First-principles data

Q: What does r2SCAN give for ScZrZn2 (space group Fm-3m)?
A: The bulk resistivity at room temperature is 48.3 μΩ·cm.

Task: estimate the LDA result for ordered SnSe1.75S0.25 (space group Cm, #8).
Answer: calculated bandgap energy 0.38 eV

Q: What does MS2 give for Ga3B2NAs4 (space group R3m, #160)?
A: The DOS near EF (about ±0.2 eV) is 0.063 states/eV per atom.

Task: estimate the rev-vdW-DF2 result for ZnHg4Se2Te3 (space group Imm2, #44).
Answer: average volume per atom 32.8 Å^3/atom

Q: What does r²SCAN-L give for LiGaO2 (space group R-3m)?
A: The calculated bandgap energy is 2.97 eV.
Experimentally, LiGaO2 (Pna21) has a band gap of 5.6 eV (powder, optical band gap).

Q: What does HSE06 give for HfPd2P2 (space group P-3m1) (remark: without LO-TO splitting)?
A: The ω_max(Γ) is 321 cm-1.

Task: estimate the LDA result for TiV3 (space group Cmmm, #65).
Answer: DOS near EF (about ±0.4 eV) 1.647 states/eV per atom

Task: estimate the r2SCAN result for Ag4S3O3 (space group P1, #1).
Answer: distance from oxygen to the furthest atom in its first coordination sphere 2.101 Å

Q: What does HSE06 give for Mg3Ni2Rh (space group P4/mmm, #123)?
A: The calculated bandgap energy is 0.00 eV.

Q: What does PBEsol give for Cu2MgSr (space group R-3m, #166)?
A: The bulk resistivity × MFP, directional mean is 12.08 10⁻¹⁶ Ω m², the in-plane ρ0 × λ (⊥ c) is 10.07 10⁻¹⁶ Ω m², the ρλ figure of merit for c-axis transport is 20.11 10⁻¹⁶ Ω m², the Poisson's ratio (Voigt–Reuss–Hill average) is 0.307, the polycrystalline longitudinal sound velocity is 3.904 km/s and the vt (polycrystal) is 2.059 km/s.

Task: estimate the HSE06 result for In3Au3Pd2 (space group P-62m, #189).
Answer: calculated bandgap energy 0.00 eV

Q: What does PBEsol give for Ga2Pd2Ge (space group P-3m1, #164)?
A: The bulk modulus K is 126 GPa.

Task: estimate the rev-vdW-DF2 result for SnHfS4 (space group C2/c, #15).
Answer: average volume per atom 22.7 Å^3/atom

Task: estimate the SevenNet-0 (machine-learned potential) result for Ir3CuAl4 (space group P4/mmm) (on the lattice of Co3CuAl4).
Answer: lowest zone-center optical phonon frequency (negative if imaginary) 70.50 cm-1

Task: estimate the PBEsol+U+SOC result for CdMg3STe3 (space group R3m).
Answer: average volume per atom 30.6 Å^3/atom

Task: estimate the PBEsol result for ZrHf2N (space group Cmmm, #65) (under uniaxial strain of +1.2% in the [010] direction).
Answer: lowest zone-center optical phonon frequency (negative if imaginary) 118.6 cm-1

Q: What does PET-OMAD-S (machine-learned potential) give for AlIn2ScN4 (space group P2/m, #10)?
A: The E_form is -0.68 eV per atom.

Q: What does HSE06 give for ZnCdMg2Te4 (space group P-4m2, #115)?
A: The calculated bandgap energy is 2.37 eV.

Q: What does r2SCAN give for NaTlSeS2 (space group Cc)?
A: The direction-averaged optical dielectric constant is 6.610 and the directionally averaged long-wavelength refractive index is 2.571.

Task: estimate the LDA result for Co4Cr3Ge2 (space group P-3m1, #164) (remark: doubtful: it includes the strain energy of another functional's geometry).
Answer: E_form -0.05 eV per atom

Q: What does WC give for Au2CdI4 (space group I-42m)?
A: The calculated minimum direct band gap is 0.787 eV.

Task: estimate the PET-OMat-S (machine-learned potential) result for rhombohedral Bi (biaxial ε∥ = -1.6%, (11-20) plane).
Answer: average volume per atom 35.9 Å^3/atom
As measured, unstrained Bi (R-3m) has a volume of 34.99 Å³/atom (4 K, diffraction).

Q: What does PBEsol give for Cu3SrBaO5 (space group Amm2, #38)?
A: The bulk modulus K is 108 GPa.

Q: What does BLYP give for SnIrSe (space group P2_1/c, #14) (remark: doubtful: it includes the strain energy of another functional's geometry)?
A: The E_form is -0.18 eV per atom.

Q: What does r2SCAN give for ScRbCs2F6 (space group Fm-3m, #225)?
A: The volumetric mass density is 4.117 g cm⁻³, the mean nearest-neighbor separation is 2.345 Å, the unit-cell edge length a is 9.372 Å and the mean distance between the scandium site and the 6 closest atoms is 2.018 Å.

Task: estimate the HSE06 result for GaAgCaSe2S (space group P1, #1).
Answer: E_form -1.08 eV per atom

Task: estimate the r²SCAN+SOC result for Ta3HfSi2 (space group Fmm2, #42).
Answer: DOS near EF (about ±0.4 eV) 0.503 states/eV per atom

Q: What does LDA give for GaInLu2N4 (space group Amm2, #38) (remark: doubtful)?
A: The hole effective mass mh* harmonically averaged over directions is 1.138 m₀.

Q: What does ωB97X give for ZnCdSSe (space group R3m, #160)?
A: The calculated bandgap energy is 6.55 eV.
In the lab, Cd0.5Zn0.5S0.5Se0.5 (wurtzite, P63mc) shows a band gap of 2.45 eV (film, 300 K, optical transmission).

Q: What does vdW-DF2 give for RbK3Ge2As4 (space group Cm, #8)?
A: The average volume per atom is 34.4 Å^3/atom.

Task: estimate the AM05 result for K4RbCsTe2H2 (space group I4/mmm, #139).
Answer: average volume per atom 33.0 Å^3/atom

Task: estimate the PBEsol result for ordered Sc0.5In0.5N (space group R-3m, #166).
Answer: hole effective mass mh* harmonically averaged over directions 0.399 m₀, G_VRH 110.0 GPa, Hill-averaged Young's modulus 278.1 GPa, elastic modulus C11 386.8 GPa and elastic modulus C12 114.6 GPa